Computed values

tetragonal Ga2AlSb3 (space group I-4m2) by PET-OMAD-S+D3(BJ) (machine-learned potential) => bulk modulus 54 GPa
rock-salt ScN (space group Fm-3m) by LDA => density of states within about 0.2 eV of the Fermi level 0.035 states/eV per atom, shear modulus (Hill average) 172.1 GPa, Young's modulus (Hill average) 409.7 GPa, elastic constant C11 445.9 GPa, elastic constant C12 108.0 GPa, elastic constant C44 174.2 GPa
orthorhombic IrCo2NiAl4 (space group Pmmm), -0.75% biaxial strain in the (001) plane by MACE-MPA-0 (machine-learned potential) => volume 12 Å³/atom
SnSiSe4 (space group C2), +0.5% biaxial strain in the (001) plane by PBEsol => calculated band gap 0.9 eV
rhombohedral W3Mo4 (space group R3m), -0.75% uniaxial strain along [0001] by PBEsol => calculated band gap 0.0 eV
hexagonal MgZn2O3 (space group P6_3mc) by PBE => calculated smallest direct gap 1.323 eV; vs experiment: MgZn2O3 (alloy, P63mc): band gap 3.99 eV (film, optical transmission)
Pd3Ni3GeSi2 (space group Pm), +3% uniaxial strain along [100] by PBEsol => volume 13 Å³/atom
Nb2CN (space group Pmmm), +2.25% uniaxial strain along [010] by PBE => volume 11 Å³/atom
hexagonal TiAl (space group P-6m2), +1.6% biaxial strain in the (11-20) plane by LDA => density of states within about 0.2 eV of the Fermi level 1.230 states/eV per atom, mean Fermi velocity 2.929 10⁵ m/s
orthorhombic La2YTaO7 (space group Cmmm) by SevenNet-0+D3(BJ) (machine-learned potential) => volume 15 Å³/atom
trigonal Zn3In2Te6 (space group P3m1) by SevenNet-l3i5+D3(BJ) (machine-learned potential) (remark: without LO-TO splitting) => top optical phonon 188 cm-1
hexagonal Hf3Sn3N8 (space group P-6) by PBEsol => calculated smallest direct gap 1.082 eV
trigonal CdMnSSe (space group P3m1), spins alternating (10-10) planes by HSE06 => net moment 0.0 μB/atom
tetragonal Cu2MnSnTe4 (space group I-42m), at 4 GPa by PBE => net moment 0.5 μB/atom
tetragonal RuCoNi (space group I4mm) by PBEsol => lattice constant a 2.552 Å, lattice constant c 10.46 Å, density 10.66 g/cm³, mean distance to the nearest neighbour 2.478 Å
monoclinic In2AlGaAs4 (space group Pm), +1.5% biaxial strain in the (010) plane by PET-OMat-S (machine-learned potential) => energy relative to the unstrained cell 4.111 meV/atom, mean in-plane stress, positive in tension 1.621 GPa
tetragonal FeBiAsS (space group P4/nmm) by r2SCAN => net moment 0.6 μB/atom
Pb2AlBiO6 (space group Fm-3m), at 6 GPa by r2SCAN => lattice constant a 7.907 Å, density 10.03 g/cm³, mean distance to the nearest neighbour 2.088 Å, mean distance from the Pb site to its 12 nearest neighbours 2.797 Å
PbZnSSe (space group P3m1), -1.5% uniaxial strain along [0001] by rev-vdW-DF2 => mean transverse strain 0.044 %
orthorhombic RuMo3Si8 (space group Cmmm) by PET-OMat-S (machine-learned potential) (remark: without LO-TO splitting) => top optical phonon 424 cm-1
SnPt2Se6 (space group P-3m1), -2.4% uniaxial strain along [1-100] by PBE+D3(BJ) (remark: doubtful) => density of states within about 0.2 eV of the Fermi level 0.152 states/eV per atom
LuFe2SiC (space group Cmcm) by PBE => calculated gap between filled and empty bands at the mesh's k-points, which can be wider than the band gap (0 if under 0.1 eV) 0.00 eV
ScGeBiTe4, free-standing 2D crystal by HSE06 (remark: doubtful) => electron affinity 4.8 eV
α2-Ti3Ga, +1.5% biaxial strain in the (0001) plane, other dimensions held by PBEsol => lowest optical phonon at the zone centre (negative if imaginary) 130.7 cm⁻¹
HgGa2S4 (space group P-42m) by LDA (remark: doubtful: it includes the strain energy of another functional's geometry) => energy of formation -0.7 eV/atom
V2Se2Te (space group R3m) by MACE-MPA-0 (machine-learned potential) (remark: doubtful: it includes the strain energy of another functional's geometry) => energy of formation -0.5 eV/atom
orthorhombic Sn2GePb5 (space group Pmm2), +1% biaxial strain in the (001) plane by PBE => volume 40 Å³/atom
NiSb2 (space group Pnnm), -1.5% biaxial strain in the (010) plane by PBE => longest distance from Ni to its first shell of neighbours 2.572 Å, strain normal to the (010) plane 0.868 %
In4Al3P3As4 (space group R3m), +0.5% biaxial strain in the (0001) plane by PBE => energy relative to the unstrained cell 0.538 meV/atom, mean in-plane stress, positive in tension 0.656 GPa
tetragonal TaTiC2 (space group P4/mmm), at 5 GPa by WC => density of states within about 0.2 eV of the Fermi level 0.290 states/eV per atom, mean Fermi velocity 7.060 10⁵ m/s
rhombohedral TiNbCAs (space group R3m) by PBEsol => lowest optical phonon at the zone centre (negative if imaginary) 170.9 cm⁻¹
orthorhombic Mn2Fe3Co3 (space group Pmm2) by PBEsol (remark: doubtful) => longest distance from Fe to its first shell of neighbours 2.446 Å